ErNi10Si2 (P4/nmm): calculated and measured properties

Lattice constant c
- expt.: 4.656 Å (diffraction)
- calculated, PBE: 4.659 Å

Volume
- expt.: 11.95 Å³/atom (diffraction)
- calculated, r2SCAN: 11.58 Å³/atom
- calculated, PBE: 11.88 Å³/atom

Lattice constant a
- expt.: 8.168 Å (diffraction)
- calculated, PBE: 8.142 Å